copper, [111] axis strained uniaxially by +3%; DFT-PBE; atomic volume: 12.0 A^3/atom [measured: unstrained Cu (Fm-3m): volume = 11.50 Å³/atom (diffraction)]
gallium(III) phosphide, -0.5% equibiaxial strain in (001); DFT (r2SCAN); atomic volume: 20.1 A^3/atom [measured: unstrained GaP (F-43m): volume = 20.24 Å³/atom (diffraction)]
β-lithium aluminide, +1% equibiaxial strain in (001); PET-OMat-S (machine-learned potential); atomic volume: 16.1 A^3/atom
WMoCV (P3m1, trigonal); DFT-PBEsol; atomic volume: 12.8 A^3/atom
Na$_{4}$BrF$_{3}$ (Pm-3m, cubic); DFT-PBEsol; atomic volume: 16.9 A^3/atom
BeMgSe$_{2}$ (P3m1, trigonal); LDA+SOC; atomic volume: 20.8 A^3/atom
Mo$_{2}$WTa (Fm-3m, cubic); PET-OMAD-S (machine-learned potential); atomic volume: 15.9 A^3/atom
magnesium antimonide (P-3m1, trigonal), at 1 GPa; revTPSS; atomic volume: 25.6 A^3/atom [measured: Mg3Sb2 (P-3m1) at ambient pressure: volume = 26.18 Å³/atom (diffraction)]
ceria (CeO2) (Fm-3m), -2% uniaxial strain along [111]; DFT-PBEsol; atomic volume: 13.0 A^3/atom [measured: unstrained CeO2 (Fm-3m): volume = 13.18 Å³/atom (298 K, diffraction)]
ordered Sc$_{0.5}$In$_{0.5}$N (R3m, rhombohedral); PET-OMAD-S (machine-learned potential); atomic volume: 14.8 A^3/atom
AlMoNbTi (F-43m, cubic); DFT (r2SCAN); atomic volume: 16.3 A^3/atom
Al$_{2}$Re (P6$_{3}$/mmc, hexagonal); DFT (r2SCAN); atomic volume: 16.3 A^3/atom
K4ZnP2 (R-3m, No. 166); DFT-PBE; atomic volume: 34.7 A^3/atom [measured: volume = 34.53 Å³/atom (diffraction)]
half-Heusler NiYSb, at 3 GPa; DFT-PBEsol; atomic volume: 20.0 A^3/atom [measured: NiYSb (F-43m) at ambient pressure: volume = 20.96 Å³/atom (diffraction)]
rock-salt tantalum monocarbide (Fm-3m, cubic), +1.6% equibiaxial strain in (001); DFT-PBEsol; atomic volume: 11.2 A^3/atom [measured: unstrained TaC (Fm-3m): volume = 11.04 Å³/atom (diffraction)]
GaIn$_{2}$N$_{3}$ (P-3m1, trigonal); DFT-PBE; atomic volume: 12.1 A^3/atom